crystal & space group & system & functional & remark & computed band-gap energy [eV] & measured \\
\hline
Cd4Br3Cl5 & Pm & - & rVV10 & - & 2.5 & - \\
LiTiPtIn & No. 216 & - & DFT-r2SCAN & - & 1.1 & - \\
orthorhombic lanthanum scandate & No. 62 & biaxially strained by +1.6% in the (001) plane & GW (G₀W₀@HSE06) & - & 6.7 & unstrained LaScO3 (Pnma): band gap 6.0 eV (onset of optical conductivity) \\
RhCuAl & No. 164 & - & WC & - & 0.0 & - \\
MgSn2 & P-62m & - & rev-vdW-DF2 & - & 0.0 & - \\
Pb5Se4Te & No. 166 & pressure: 4 GPa & DFT-HSE06 & - & 0.6 & - \\
ZrTa2Hf3 & No. 123 & - & HSE03 & - & 0.0 & - \\
chalcopyrite ZnSnAs2 & I-42d & - & DFT (LDA) & doubtful: the gap is so narrow that the bands may be crossed or inverted & 0.1 & band gap 0.73 eV (chalcopyrite, 300 K) \\
NbRh5 & No. 65 & biaxially strained by +2.4% in the (001) plane & DFT-HSE06 & - & 0.0 & - \\
SnPb2SiO8 & Cmmm & - & DFT-HSE06 & - & 1.2 & - \\
KRbAl2Se4 & No. 6 & - & GW (G₀W₀@HSE06) & - & 4.5 & - \\
Pd2AgZn & No. 225 & pressure: 12 GPa & HISS & - & 0.0 & - \\
TaAgGa2 & No. 123 & - & DFT-HSE06 & - & 0.0 & - \\
IrBiTe & P213 & - & DFT-PBEsol & - & 0.5 & - \\
GaVO4 & I41/amd & on the lattice of ScVO4 & DD-RSH-CAM & - & 4.9 & - \\
CdAl2Te4 & No. 111 & - & DFT-HSE06 & - & 2.2 & - \\
BiSbF6 & No. 38 & - & DD-RSH-CAM+SOC & - & 6.5 & - \\
stannite-type CZTSe & - & ε_[110] = -1.6%, uniaxial & DFT-HSE06 & - & 0.7 & unstrained Cu2ZnSnSe4 (tetragonal, I-4): band gap 1.0 eV \\
MgPb4Te2S2Se & No. 12 & - & rVV10 & - & 0.5 & - \\
Ag5Sn & No. 189 & biaxially strained by +2% in the (0001) plane & DFT-HSE06 & - & 0.0 & - \\
Fe2NiSi & F-43m & - & PBEsol+DMFT & - & 0.0 & - \\
GeSb2Se4 & R-3m & - & rev-vdW-DF2 & - & 0.1 & - \\
RbIrS2 & No. 164 & - & DD-r2SCANH & - & 2.4 & - \\
gallium niobate (GaNbO4) & No. 82 & ε_[110] = +1%, uniaxial & DD-RSH-CAM & - & 9.4 & - \\